Calculated properties

At the HSE06 level, 1T-Nb2CS2 in P-3m1 shows a calculated bandgap energy of 0.00 eV. When Nb2CS2 (MXene) is measured, the band gap is 0 eV (a metal, no gap).
At the HSE06 level, Ba3K2Se6 in Pmm2 shows a calculated bandgap energy of 2.01 eV.
At the HSE06 level, NiO2 in Cmce shows a calculated bandgap energy of 2.46 eV.
At the HSE06 level, AlCdCl4 in P-1 shows a calculated bandgap energy of 3.85 eV.
At the HSEsol level, PdPS in C2/c shows a calculated bandgap energy of 2.02 eV. Experiment gives PdPS (Pbcn) a band gap of 1.4 eV (single crystal, 300 to 450 K, thermal gap, twice the activation energy, resistivity vs temperature).
At the HSE06 level, SnAg2Tl2S4 in Ibam shows a calculated bandgap energy of 2.22 eV.
According to r²SCAN, Mo2Nb2Sr3BaO12 in P-4 has a calculated bandgap energy of 0.08 eV.
At the HSE06 level, TaTl3Te4 in I-43m shows a calculated bandgap energy of 2.03 eV.
At the HSEsol level, AgSi2BP4 in I-4 shows a calculated bandgap energy of 1.02 eV.
According to an optimally tuned hybrid with spin-orbit coupling, YLiCs2F6 in Fm-3m has a calculated bandgap energy of 12.17 eV.
At the HSE06 level, SrBr2 in Pnma shows a calculated bandgap energy of 5.64 eV.
At the HSE06 level, MoLi4O5 in I4 shows a calculated bandgap energy of 4.41 eV.
At the r²SCAN level, SnRh4SrAs2 in P4/mmm (nonmagnetic calculation) shows a calculated bandgap energy of 0.00 eV.
According to HSE06, gamma-CuCl has a calculated bandgap energy of 2.35 eV. In the lab, it shows a band gap of 3.4 eV (4 K).
At the DD-r2SCANH level, Na2S3O10 in C2 shows a calculated bandgap energy of 10.88 eV.
According to r²SCAN, MgReC2 in P63/mmc has a calculated bandgap energy of 0.00 eV.
At the DD-r2SCANH with spin-orbit coupling level, pyrochlore TaKO3 shows a calculated bandgap energy of 5.89 eV. Measurements on it find a band gap of 4.6 eV (powder).
At the r²SCAN level, delta-AlO3H3 shows a calculated bandgap energy of 6.71 eV.
At the HSE06 level, MnCuF4 in C2/m shows a calculated bandgap energy of 3.10 eV.
At the HSE06 level, Dy4Ra3O9 in R32 (remark: 4f levels left out) shows a calculated bandgap energy of 4.33 eV.
According to r2SCAN+rVV10, ScHgKTe3 in R3m has a calculated bandgap energy of 0.85 eV.
At the r²SCAN level, Ni3Sb4O6F6 in I-43m shows a calculated bandgap energy of 2.64 eV.
At the r2SCAN+rVV10 level, Rb4CsBr5 in Cmcm shows a calculated bandgap energy of 4.55 eV.
At the DD-r2SCANH with spin-orbit coupling level, Zn5Te4S in I-4m2 shows a calculated bandgap energy of 2.13 eV.
At the HSE06 level, Sn4AuRb4Cs in I-4 shows a calculated bandgap energy of 1.24 eV.
At the HSE06 level, ScCrO4H2 in Fdd2 shows a calculated bandgap energy of 4.67 eV.
According to HSE06, BaAgSF in P4/nmm has a calculated bandgap energy of 2.52 eV.
According to r²SCAN, Th2BaS5 in I4/mcm has a calculated bandgap energy of 1.38 eV.
At the HSE06 level, AlBO3 in C2/c shows a calculated bandgap energy of 8.64 eV.
According to r2SCAN+rVV10, orthorhombic perovskite InBiO3 in Pna2_1 has a calculated bandgap energy of 3.42 eV.
At the HSE06 level, Fe3P4Se2 in P2_1/c shows a calculated bandgap energy of 1.85 eV.
At the HSE06 level, NaCuS2 in P4/nmm shows a calculated bandgap energy of 0.83 eV.